First-principles data

According to LDA, cubic WZn<sub>7</sub> (Fm-3m) has a calculated E<sub>gap</sub> of 0.00 eV.

At the MACE-MPA-0 (machine-learned potential) level, Sr2P2O7 (C2/m) (+2.25% shear strain between [001] and [010]) shows an E<sub>strain</sub> of 0.810 meV atom⁻¹ and a shear stress component of 0.758 GPa.

At the PBEsol level, MgTiRhGa (F-43m) shows a c<sub>44</sub> of 101.7 GPa and a Poisson's ratio (Voigt–Reuss–Hill average) of 0.335.

According to LDA, C54 TiGe<sub>2</sub> (Fddd) (-2% isotropic strain within the (100) plane) has a lowest q = 0 optical phonon frequency ν<sub>opt</sub> (minus sign if imaginary) of 89.94 1/cm.

According to rVV10, monoclinic GaAl<sub>3</sub>N<sub>3</sub>As (Cm) (at 2 GPa) has an average DOS within approximately ±0.2 eV of the Fermi level of 0.083 states/eV per atom.

According to B1WC, wurtzite MgTe (P63mc) (+1.5% biaxial strain in the (0001) plane) has a V/N of 33.6 Å^3/atom. Experiment gives unstrained MgTe (P63mc) a volume of 32.42 Å³/atom (diffraction).

According to r2SCAN, orthorhombic TiGaSi (Cmcm) (at 6 GPa) has a V/N of 14.3 Å^3/atom.

According to r2SCAN, BaNiO₃ (P6₃mc) (+0.8% uniaxial strain along [1-100]) has a lowest q = 0 optical phonon frequency ν<sub>opt</sub> (minus sign if imaginary) of 30.80 1/cm, a mean electronic dielectric constant ε<sub>∞</sub> of 5.538 and a n<sub>avg</sub> (long-wavelength limit, mean over directions) of 2.353.

At the PBEsol level, tetragonal CaLaYAg (P4mm) shows an average DOS within approximately ±0.2 eV of the Fermi level of 1.243 states/eV per atom, a G<sub>Hill</sub> of 15.77 GPa, a modulus of elasticity (Hill average) of 41.00 GPa, a c<sub>11</sub> of 62.24 GPa, a c<sub>12</sub> of 18.17 GPa and a c<sub>13</sub> of 29.72 GPa.

At the r²SCAN+D3(BJ)-ATM level, tetragonal RbKMgGeO<sub>4</sub> (I-4) shows a ΔH<sub>f</sub> of -2.21 eV per atom.

At the PBEsol level, triclinic LiMg<sub>3</sub>Sc<sub>4</sub>Pt<sub>4</sub> (P-1) shows an incompressibility of 103 GPa.

At the r2SCAN level, cubic CsK<sub>2</sub>Bi (Fm-3m) shows an incompressibility of 13 GPa.

At the PBEsol level, rhombohedral KLaIn<sub>2</sub>Br<sub>6</sub> (R3) shows an ε<sub>s</sub> of 10.9.

According to PBEsol, orthorhombic Mg<sub>3</sub>Y<sub>6</sub>AlIn<sub>2</sub> (Immm) has a ΔH<sub>f</sub> of -0.36 eV per atom.

According to PET-OMat-S (machine-learned potential), monoclinic Hf<sub>2</sub>Ti<sub>4</sub>C<sub>3</sub>N (C2) has a ΔH<sub>f</sub> of -1.02 eV per atom.

According to PET-OMat-S (machine-learned potential), tetragonal AgGaS<sub>2</sub> (remark: without LO-TO splitting) has a highest Γ-point phonon frequency of 333 1/cm. When it is measured, the highest zone-centre phonon is 368.3 cm⁻¹ (E(TO) mode).